Within PBE+D3(BJ), PbHgF₃ (R3c) is found to have a D(E) averaged from about 0.2 eV below to about 0.2 eV above EF of 0.562 states/eV per atom.
Within DFT (PBE), Ta₅P₆ (P6₃/mcm) (uniaxially strained by +3% along [112̄0]) is found to have an atomic volume of 17.2 Å³/atom.
Within GW (G0W0 from PBEsol), GeSi3 (Cmcm) is found to have a calculated bandgap of 0.94 eV.
ScInO₃ (R32) ((0001)-plane biaxial strain: +2%) was studied in PBE0, where its calculated bandgap equals 4.90 eV.
Within MACE-MPA-0 (machine-learned potential), Ti₂Co₂NiSi₄ (P3m1) ((112̄0)-plane biaxial strain: +1.5%) is found to have a strain energy per atom of 3.959 meV atom⁻¹ and a half-trace of the in-plane stress tensor (compression negative) of 2.934 GPa.
HfZrTi₂O₈ (I4̄) was studied in DFT (PBEsol), where its calculated bandgap equals 3.15 eV.
Within PET-OMAD-S+D3(BJ) (machine-learned potential), GeSbSe (Pnna) (-0.75% biaxial strain in the (001) plane) is found to have a strain energy per atom of 0.597 meV atom⁻¹ and a half-trace of the in-plane stress tensor (compression negative) of -0.493 GPa.
Within MACE-MPA-0 (machine-learned potential), Mg5ZnS6 (Cmmm) is found to have a modulus of rigidity (Hill average) of 46.75 GPa, a polycrystalline Young's modulus (Hill) of 115.4 GPa, a VRH Poisson's ratio of 0.234, a polycrystalline longitudinal sound velocity of 6.714 km/s, a polycrystalline transverse sound velocity of 3.955 km/s and a Debye temperature derived from elastic moduli of 502.0 K.
Within DFT (PBEsol), Mg₂Sb (Fm3̄m) (lattice fixed to that of Mg₂Pb) is found to have a D(E) averaged from about 0.2 eV below to about 0.2 eV above EF of 0.659 states/eV per atom and a Fermi velocity averaged over the Fermi surface of 7.794 10⁵ m/s.
SnSi7C8 (R3m) was studied in rSCAN, where its conduction-band effective mass equals 0.45 mₑ.
Zr₃Ag (Pm3̄m) was studied in DFT (r2SCAN), where its atomic volume equals 21.3 Å³/atom. Experiment gives Zr3Ag (P4/mmm) a volume of 20.78 Å³/atom (diffraction).
AuPdSn₂ (P3̄m1) was studied in vdW-DF-cx, where its atomic volume equals 21.6 Å³/atom.
ZnHgTe₂ (P4̄m2) ((001)-plane biaxial strain: +0.5%) was studied in Stillinger-Weber (force field), where its atomic volume equals 31.0 Å³/atom.
Within DFT (r2SCAN), gray antimony (Sb) is found to have an atomic volume of 31.5 Å³/atom. Measurements on Sb (R-3m) find a volume of 29.99 Å³/atom (78 K, diffraction).
Within DFT (PBEsol), TiBiFe2O6 (R3) (+2.4% uniaxial strain along [1-100]) (remark: not the ground state) is found to have a D(E) averaged from about 0.2 eV below to about 0.2 eV above EF of 0.573 states/eV per atom, a spin polarization near the Fermi level of -99.31 %, a largest local spin magnetic moment μ_spin of 3.484 Bohr magnetons, a strain energy per atom of 2.940 meV atom⁻¹ and an applied uniaxial stress (σ > 0 for tension) of 3.454 GPa.
Within DFT (r2SCAN), a free-standing 2D crystal of MoO₃ (in-plane uniaxial ε = +0.5%, ⊥ shortest lattice translation) is found to have a calculated direct band gap of 3.211 eV.